formula  space group  case  method  remark  result  experimental value
RuRhZnSn  F-43m  -  HSE06  doubtful: differences from other cells or methods may come from unequal k-meshes, smearings or other settings  lowest optical phonon at the zone centre (negative if imaginary) 186.8 cm⁻¹  -
tetragonal TiPdNiAu  I-4m2, no. 119  -  r²SCAN  -  resistivity times mean free path, ρλ (in the basal plane) 16.43 10⁻¹⁶ Ω m²; resistivity times mean free path, ρλ (along c) 12.75 10⁻¹⁶ Ω m²  -
orthorhombic W2IrRh  Cmmm, no. 65  -  PBEsol  -  bulk modulus 346 GPa  -
RbNaZnF6  P312  on the lattice of RbNaHgF6  PET-MAD-S 1.6 (machine-learned potential)  -  lowest optical phonon at the zone centre (negative if imaginary) 70.56 cm⁻¹  -
monoclinic C2HgN2S2  P21/c, no. 14  -  rVV10  without LO-TO splitting  highest zone-center phonon frequency 2109 cm-1  C2HgN2S2 (C2/m): highest zone-centre phonon = 2112 cm⁻¹ (Raman spectroscopy)
orthorhombic Sr2Ru4Ge2AsP  Amm2, no. 38  ε_biax = -2% in the (100) plane  r²SCAN  -  lattice constant a 6.011 Å; lattice constant b 5.839 Å; lattice constant c 10.41 Å; density 7.548 g/cm³; mean distance to the nearest neighbour 2.522 Å; shortest distance from Ge to its first shell of neighbours 2.421 Å  -
tetragonal ZnTl2SnP4  I-42m, no. 121  -  HSE06  -  density 5.966 g/cm³; mean distance to the nearest neighbour 2.476 Å; lattice constant a 5.836 Å; lattice constant c 11.71 Å; mean distance from Tl to its 4 nearest neighbours 2.590 Å  -
orthorhombic Zr4AsP  Imma, no. 74  -  PBEsol  -  volume 18.6 Å³/atom  -
rhombohedral NaBaSrO6I  R3, no. 146  -  PBEsol  -  lowest optical phonon at the zone centre (negative if imaginary) 73.99 cm⁻¹; mean electronic relative permittivity 3.073; long-wavelength refractive index (mean over directions) 1.753; birefringence (extraordinary less ordinary index) -0.061  -
W5Mo4  I4/mmm  -3% biaxial strain in the (100) plane  PBEsol  -  volume 15.0 Å³/atom  -
monoclinic iodyl fluoride  Cc, no. 9  -  rVV10  -  lowest optical phonon at the zone centre (negative if imaginary) 86.33 cm⁻¹  -
monoclinic K3NaTe4O10  Pm, no. 6  -  r2SCAN+D3(BJ)  -  volume 20.3 Å³/atom  -
K2NaH3F6  C2/m  -  PET-MAD-S 1.6 (machine-learned potential)  -  highest zone-centre vibration of the computed cell 1553 cm⁻¹; energy of mixing from KHF2 and NaHF2 in the R-3m structure 5.644 meV/atom  -
rhombohedral Al4BAs3Sb2  R3m, no. 160  -  HSE12  doubtful: the k-mesh, or the interpolation on it, may be too coarse  calculated band gap 0.00 eV  -
rhombohedral CsBiTe2  R-3m, no. 166  -  PBEsol  doubtful  static dielectric constant 28.2  -
monoclinic Tl2PbI4  C2/m, no. 12  -  r²SCAN  -  calculated band gap 2.42 eV  -